Calculated properties

rhombohedral InAl3Sb4 (R3m)
functional: DFT-PBEsol
remark: without LO-TO splitting
highest optical phonon frequency at Γ: 320 cm-1

hexagonal FrLuS2 (P63/mmc)
functional: DFT-r2SCAN
remark: without LO-TO splitting
highest optical phonon frequency at Γ: 286 cm-1

trigonal B4N2PAs (P3m1), shear strain of +2.25% between the [11-20] and [0001] directions
functional: DFT-PBEsol
remark: without LO-TO splitting
highest optical phonon frequency at Γ: 987 cm-1

Sn2Ge5C (Cmm2), +1.6% biaxial strain in the (100) plane, other dimensions held
functional: DFT-r2SCAN
remark: without LO-TO splitting
highest optical phonon frequency at Γ: 469 cm-1

H2GaCl5 (P1)
functional: r²SCAN+D3(BJ)
remark: without LO-TO splitting
highest optical phonon frequency at Γ: 2764 cm-1

trigonal SiGe4C (P3m1), uniaxially strained by +0.75% along [1-100]
functional: DFT-PBEsol
remark: without LO-TO splitting
highest optical phonon frequency at Γ: 633 cm-1

tetragonal Hf8Fe3Ni (P422)
functional: DFT-r2SCAN
remark: without LO-TO splitting
highest optical phonon frequency at Γ: 288 cm-1

TaZrN (P4/nmm)
functional: DFT-r2SCAN
remark: without LO-TO splitting
highest optical phonon frequency at Γ: 485 cm-1

tetragonal GeSi3 (I-42d)
functional: DFT-r2SCAN
remark: without LO-TO splitting
highest optical phonon frequency at Γ: 501 cm-1
expt.: Si0.75Ge0.25 (diamond-type random alloy, Fd-3m): highest zone-centre phonon = 502 cm⁻¹ (film, 300 K, Raman scattering)

L12 PdCu3, P = 3 GPa
functional: DFT-HSE06
remark: without LO-TO splitting
highest optical phonon frequency at Γ: 238 cm-1

monoclinic SrSc2O4 (C2/m)
functional: rVV10
remark: without LO-TO splitting
highest optical phonon frequency at Γ: 684 cm-1

trigonal Sr3P2 (P-3m1)
functional: PET-OMAD-S (machine-learned potential)
remark: without LO-TO splitting
highest optical phonon frequency at Γ: 227 cm-1

orthorhombic TaAsSe (Pbcm)
functional: DFT-r2SCAN
remark: without LO-TO splitting
highest optical phonon frequency at Γ: 292 cm-1

orthorhombic Mo2Sn3Ge (Fmm2)
functional: DFT-HSE06
remark: without LO-TO splitting
highest optical phonon frequency at Γ: 247 cm-1

rhombohedral Ir3Au (R-3m), biaxially strained by +2% in the (0001) plane
functional: DFT (LDA)
remark: without LO-TO splitting
highest optical phonon frequency at Γ: 209 cm-1

orthorhombic SrO2 (Cmcm)
functional: DFT (LDA)
remark: without LO-TO splitting
highest optical phonon frequency at Γ: 931 cm-1
expt.: SrO2 (I4/mmm): highest zone-centre phonon = 865 cm⁻¹ (powder, Raman)

tetragonal BaLa2Hg3 (P4/mmm), using the CaLa2Hg3 cell parameters
functional: HSEsol
remark: without LO-TO splitting
highest optical phonon frequency at Γ: 106 cm-1

trigonal NbWSSe3 (P3m1), biaxially strained by -0.8% in the (0001) plane
functional: r²SCAN+D3(BJ)
remark: without LO-TO splitting
highest optical phonon frequency at Γ: 393 cm-1

Hf3S4Te2 (C2/m), +2% biaxial strain in the (100) plane
functional: r²SCAN+D3(BJ)
remark: without LO-TO splitting
highest optical phonon frequency at Γ: 320 cm-1

monoclinic HgZnSe2 (Cm)
functional: Stillinger-Weber (force field)
remark: without LO-TO splitting
highest optical phonon frequency at Γ: 318 cm-1

orthorhombic In2Ga3P3S3 (Pmm2)
functional: DFT-PBEsol
remark: without LO-TO splitting
highest optical phonon frequency at Γ: 377 cm-1

trigonal TiMoSi2C4 (P3m1)
functional: PET-OMat-S (machine-learned potential)
remark: without LO-TO splitting
highest optical phonon frequency at Γ: 759 cm-1

monoclinic Y10PN (P2/m), biaxially strained by +3% in the (001) plane
functional: PET-OMat-S (machine-learned potential)
remark: without LO-TO splitting
highest optical phonon frequency at Γ: 352 cm-1

tetragonal CdZr2Al (P4/mmm)
functional: PET-OMAD-S (machine-learned potential)
remark: without LO-TO splitting
highest optical phonon frequency at Γ: 322 cm-1

orthorhombic CoAuIn (Imma)
functional: PET-OMat-S (machine-learned potential)
remark: without LO-TO splitting
highest optical phonon frequency at Γ: 245 cm-1

Rh5Ge3 (Cmmm), on the lattice of Rh5Sn3
functional: DFT-r2SCAN
remark: without LO-TO splitting
highest optical phonon frequency at Γ: 203 cm-1

LaIrBiO6 (P312)
functional: DFT-r2SCAN
remark: without LO-TO splitting
highest optical phonon frequency at Γ: 675 cm-1

tetragonal VPtAl2 (P4/mmm)
functional: PET-OMAD-S (machine-learned potential)
remark: without LO-TO splitting
highest optical phonon frequency at Γ: 373 cm-1

Zr2SbS (R3m)
functional: DFT-PBEsol
remark: without LO-TO splitting
highest optical phonon frequency at Γ: 360 cm-1

rhombohedral PbSi3Ge4 (R3m), biaxially strained by -0.75% in the (0001) plane
functional: DFT-PBEsol
remark: without LO-TO splitting
highest optical phonon frequency at Γ: 381 cm-1

V3Te (Pm-3n)
functional: DFT-PBEsol
remark: without LO-TO splitting
highest optical phonon frequency at Γ: 294 cm-1

orthorhombic In2Ga4AlN7 (Imm2)
functional: DFT-r2SCAN
remark: without LO-TO splitting
highest optical phonon frequency at Γ: 746 cm-1